Calculated properties

At the DFT (PBEsol) level, Al5NAs2P2 [R3m] shows a formation energy of -0.47 eV per atom.
According to PET-MAD-S 1.6 (machine-learned potential), PdSe2 [Pa-3] (at 15 GPa) has a volume per atom of 17.7 Å^3/atom. Measurements on PdSe2 (Pbca) at ambient pressure find a volume of 21.20 Å³/atom (diffraction).
At the mBEEF level, Pd6Cu2B [Fm-3m] shows a volume per atom of 13.6 Å^3/atom.
At the SevenNet-0 (machine-learned potential) level, Mn3Se4 [Fd-3m] (remark: not the ground state; without LO-TO splitting) shows a maximum zone-center phonon frequency (no LO-TO splitting) of 238 cm^-1.